Computed values

When ErCuW2O8 [P-1] is calculated with HSE06 (remark: 4f levels left out), the calculated least direct gap is 2.54 eV and the calculated band gap with spin-orbit coupling is 2.30 eV.

We ran r²SCAN on NaLi3GeO4 [I4/m] and found that its calculated least direct gap is 4.50 eV.

When ordered CuIn0.5Ga0.5Te2 [I-4] is calculated with HSE06+D3, the calculated least direct gap is 1.42 eV, the calculated band gap with spin-orbit coupling is 1.16 eV, the density is 6.18 g/cm³ and the energy above competing phases is 4 meV/atom. As measured, CuIn0.5Ga0.5Te2 (alloy, I-42d) has a band gap of 1.27 eV (film, optical absorption).

When trirutile Cr2TeO6 is calculated with r2SCAN+U+rVV10, the calculated least direct gap is 2.16 eV and the calculated band gap with spin-orbit coupling is 2.16 eV.

When niobium(V) oxynitride (NbON) [I41md] is calculated with HSE06, the calculated least direct gap is 2.48 eV and the calculated band gap with spin-orbit coupling is 2.07 eV. As measured, NbON (P21/c) has a band gap of 2.1 eV (film) and an optical gap of 2.1 eV (at an unstated temperature, on a film).

We ran HSE06 on magnesium hafnate (MgHfO3) [R3c] and found that its calculated least direct gap is 7.00 eV and its calculated band gap with spin-orbit coupling is 6.96 eV.

When ThHOCl [R-3m] is calculated with HSE06+D3, the calculated least direct gap is 5.50 eV, the calculated band gap with spin-orbit coupling is 5.23 eV, the density is 7.33 g/cm³ and the energy above competing phases is -32 meV/atom.

When KLi3Fe(C2O4)3 [R-3c] is calculated with r2SCAN+U, the calculated least direct gap is 2.14 eV.